Calculated properties

| Compound | Symmetry | Case | Method | Remark | Result | measured |
|---|---|---|---|---|---|---|
| HfTi2PdNi3P4 | Pm | - | PBEsol+DMFT | - | max. long-lived d moment (PM state) 0.091 Bohr magnetons; largest instantaneous d-shell magnetic moment 1.608 Bohr magnetons; mass enhancement m*/m 1.164 | - |
| C₁₁H₁₅CuCl₂N₂O₂ | No. 1 | at p = 1 GPa | mTASK | doubtful | electron effective mass m* 6.26 mₑ | - |
| Ti2InTe4 | P2/m | - | r2SCAN | doubtful | N(E) within ~0.2 eV of E_F 0.676 states/eV per atom | - |
| AgAsBi₂Si₂ | No. 9 | - | PBEsol | - | volume 27.4 Å³/atom | - |
| Sr₂RuS₄ (strontium ruthenium sulfide) | No. 139 | at p = 4 GPa | PBEsol+DMFT | - | max. long-lived d moment (PM state) 0.383 Bohr magnetons; largest instantaneous d-shell magnetic moment 1.560 Bohr magnetons; mass enhancement m*/m 1.292 | - |
| intermetallic Ta₃Fe | No. 223 | - | r2SCAN | - | density 15.46 g/cc; average nearest-neighbor distance ⟨d_NN⟩ 2.599 angstrom; lattice constant a 5.048 angstrom; mean Ta-site bond distance (CN = 14) 2.933 angstrom | - |
| PtCo4Ni3 | Pmm2 | - | BLYP | doubtful: it includes the strain energy of another functional's geometry | heat of formation 0.05 eV atom⁻¹ | - |
| ordered Ta₀.₅Nb₁.₅CN | No. 156 | - | MACE-MPA-0 (machine-learned potential) | without LO-TO splitting | maximum zone-center phonon frequency (no LO-TO splitting) 536 cm⁻¹ | - |
| Ru2Al3 | I4/mmm | at 2.5 GPa | LDA | - | N(E) within ~0.2 eV of E_F 0.264 states/eV per atom | - |
| KNaPuCl₆ (potassium sodium plutonium chloride) | No. 8 | ε_biax = +2% in the (001) plane | PBEsol | - | maximum first-shell K–neighbour separation r_max 3.185 angstrom; relative change in the (001) interplanar spacing -1.583 % | - |
| MnGe (manganese germanide) | No. 191 | - | r2SCAN | - | C13 47.01 GPa; C33 240.6 GPa; C44 68.19 GPa; maximum atom-resolved spin moment 2.471 Bohr magnetons; polycrystalline Poisson's ratio ν (Hill average) 0.225; longitudinal acoustic velocity (polycrystalline average) 5.879 km s⁻¹ | MnGe (P213): ordered moment = 1.81 μB (for Mn, in a model of a helix of constant moment, at 1.8 K, by neutron diffraction, on a powder) |
| Hf2VSe4Te2 | Cm | - | MS-B86bl | doubtful: it includes the strain energy of another functional's geometry | heat of formation -0.94 eV atom⁻¹ | - |